First-principles data

HSE06@PBE gives a sheet of W2MoS6 an EA of 3.49 eV.
PET-OMat-S+D3(BJ) (machine-learned potential) predicts that GeSi4C5 in I-4m2 has an atomic volume of 10.6 Å³ per atom.
r2SCAN+rVV10 gives La2Ni2Ga3Al in Amm2 (biaxially strained by +3% in the (010) plane) a N(E) within ~0.2 eV of EF of 0.656 states/eV per atom, a strain-induced change in total energy of 19.66 meV atom⁻¹ and a mean in-plane stress (negative in compression) of 5.106 GPa.
r²SCAN predicts that AgAu3Se2 in R-3m has a computed energy band gap of 0.00 eV.
PBE predicts that Pt4Pd in R-3m (remark: without LO-TO splitting) has a highest Γ-point phonon frequency of 191 cm^-1.
PBEsol gives Pb3ZrTi2O9 in Pm (uniaxial strain ε = -0.5% along [010]) a strain-induced change in total energy of 0.160 meV atom⁻¹ and a uniaxial stress (tension positive) of -0.709 GPa.
rev-vdW-DF2 predicts that PbBr2 in Cmce (+2% biaxial strain in the (001) plane) has a strain-induced change in total energy of 2.314 meV atom⁻¹ and a mean in-plane stress (negative in compression) of 0.535 GPa.
PET-OMat-S (machine-learned potential) predicts that HfZrTi2Cr8 in P3m1 has a bulk modulus K of 182 GPa.
PBE predicts that skutterudite RhSb3 has an atomic volume of 25.7 Å³ per atom. In experiments on it, the volume is 24.59 Å³/atom (diffraction).
LDA gives a 2D form of NdLaTe6 (remark: doubtful) a work function Φ of 5.31 eV.
PBE gives ZrGe4SiN8 in C2/m an atomic volume of 10.7 Å³ per atom.
PBEsol predicts that GaAlN2 in P3m1 (uniaxial strain ε = +2% along [0001]) has an electron effective mass m* of 0.23 m_e.
MACE-MPA-0 (machine-learned potential) predicts that CdZn2STe2 in Cm has an atomic volume of 28.3 Å³ per atom.
r²SCAN predicts that Sr3Mo2CoO9 in Cmcm has a total magnetic moment per atom of 0.05 Bohr magnetons per atom.
PBE predicts that a 2D form of Bi2Sb4Te9 has a computed energy band gap of 0.69 eV.
GFN1-xTB (tight binding) predicts that 24R-SiC (+3% biaxial (0001) strain at constant perpendicular cell length) has a direction-averaged hole mass mh (harmonic mean) of 0.759 m_e, a strain-induced change in total energy of 31.07 meV atom⁻¹ and a mean in-plane stress (negative in compression) of 13.78 GPa. As measured, unstrained SiC (6H, P63mc) has a hole mass of 1 m_e.
r2SCAN+rVV10 predicts that WRu11 in R32 has a computed energy band gap of 0.00 eV.
GLLB-SC predicts that GaScN2 in P3m1 (constrained to the GaAlN2 lattice) (remark: doubtful) has a direction-averaged hole mass mh (harmonic mean) of 7.444 m_e.
revPBE predicts that Ga2NAs in P3m1 (biaxially strained by +2.4% in the (0001) plane) has a N(E) within ~0.2 eV of EF of 0.133 states/eV per atom.
LDA predicts that Sn2SSe3 in P3m1 has an atomic volume of 23.7 Å³ per atom.
PBEsol predicts that Hg3Zn2SeTe4 in R3m (-1.5% biaxial (0001) strain at constant perpendicular cell length) has a computed energy band gap of 0.00 eV.
PBE gives MoReSn2S8 in P3m1 (biaxially strained by -3% in the (0001) plane) a N(E) within ~0.4 eV of EF of 0.300 states/eV per atom.
HSE06@PBE predicts that a 2D form of WSe2 has an EA of 3.26 eV.
SevenNet-0+D3(BJ) (machine-learned potential) predicts that LiAgF2 in I-42d (remark: doubtful: it relaxed to a cell whose proportions differ from the given one's by over 8%) has an atomic volume of 13.1 Å³ per atom.